Computed values

formula	symmetry	system	measured	method	remark	result
ilmenite-type NaMnCl3	-	+3% biaxial strain in the (11-20) plane	-	optB86b-vdW	-	net spin moment 1.00 μ_B/atom
wurtz-stannite Cu2ZnSiS4	-	-0.75% biaxial strain in the (001) plane	-	DFT-r2SCAN	-	total energy per atom referenced to zero strain 1.099 meV/atom; direction-averaged in-plane stress σ_ip (positive for tension) -1.322 GPa
YNiSiN	P4/nmm, tetragonal	-	-	SevenNet-l3i5 (machine-learned potential)	-	formation enthalpy -1.04 eV/atom
YNiGa2	R-3m, rhombohedral	-	YNiGa2 (Cmcm): volume 17.18 Å³/atom (diffraction)	DFT-PBEsol	-	volume per atom 17.5 A^3/atom
N2S3O2	C2/c, monoclinic	at 2 GPa	-	RS-DDH	-	calculated E_g^dir 2.681 eV
BC8 Si	-	-2.4% biaxial strain in the (001) plane	unstrained Si (Ia-3): volume 18.26 Å³/atom (diffraction)	WC	-	volume per atom 17.5 A^3/atom
NaZnAsO4	I-4, tetragonal	-	-	DFT-r2SCAN	-	ε_s 6.7
SrZnCdF6	P312, trigonal	-1% biaxial strain in the (0001) plane	-	DFT (LDA)	-	total energy per atom referenced to zero strain 0.911 meV/atom; direction-averaged in-plane stress σ_ip (positive for tension) -0.792 GPa
CoNi3	P4/mmm, tetragonal	-	-	DFT-HSE06	-	calculated electronic band gap 0.00 eV
Al6Sn5	R-3c	-	-	DFT-PBEsol	without LO-TO splitting	highest optical phonon frequency at Γ 309 cm⁻¹
SrCuH3	Cmc21, orthorhombic	-	-	DFT-r2SCAN	-	calculated E_g^dir 1.407 eV
ZrMoN	P4/nmm, tetragonal	-	-	DFT-PBEsol	-	ρ_0λ within the basal plane 12.08 10⁻¹⁶ Ω m²; bulk resistivity × MFP, c direction 10.62 10⁻¹⁶ Ω m²; polycrystalline Poisson's ratio ν (Hill average) 0.266; longitudinal wave velocity of the polycrystalline aggregate 7.362 km s⁻¹; transverse wave speed c_T in a polycrystalline solid 4.158 km s⁻¹; elastic Debye temperature θ_D 583.0 K
Li2Mg2SbBi	P4mm, tetragonal	-	-	DFT-r2SCAN	-	m_e* 0.74 m_e
Pt2Zn5Au	I4/mmm	-	-	r2SCAN+rVV10+SOC	doubtful: it includes the strain energy of another functional's geometry	mixing enthalpy with respect to P4/mmm PtAu3 and P4/mmm PtZn3 -146.2 meV/atom
LaAl2Si2	P-3m1, trigonal	-	-	DFT-HSE06	without LO-TO splitting	highest optical phonon frequency at Γ 378 cm⁻¹
LiBaP	P4/nmm	-	-	DFT-PBEsol	without LO-TO splitting	highest optical phonon frequency at Γ 393 cm⁻¹
Nb4Co4Ga2BiSb	I-4, tetragonal	-	-	MACE-MPA-0 (machine-learned potential)	-	volume per atom 17.0 A^3/atom
tetragonal SiS2	-	+1.6% biaxial strain in the (100) plane	-	SG4	-	total energy per atom referenced to zero strain 2.118 meV/atom; direction-averaged in-plane stress σ_ip (positive for tension) 1.040 GPa
SnGeS4	Cmmm, orthorhombic	-	-	DFT (LDA)	-	lowest q = 0 optical phonon frequency ν_opt (minus sign if imaginary) -104.8 cm⁻¹
Sr2Fe2OS2F2	I4/mmm, tetragonal	-	-	PBEsol+SOC	-	net spin moment 0.86 μ_B/atom
PbSc2GeO6	R3, rhombohedral	-	-	DFT-HSE06	-	calculated E_g^dir 3.605 eV
Ga4BNP4	R3m	-	-	PET-OMAD-S (machine-learned potential)	-	incompressibility 102 GPa
HfPb2GeO8	Cmmm, orthorhombic	-	-	TASK	-	m_e* 0.25 m_e
Hg4ZnS4Te	Imm2, orthorhombic	-	-	Stillinger-Weber (force field)	without LO-TO splitting	highest optical phonon frequency at Γ 424 cm⁻¹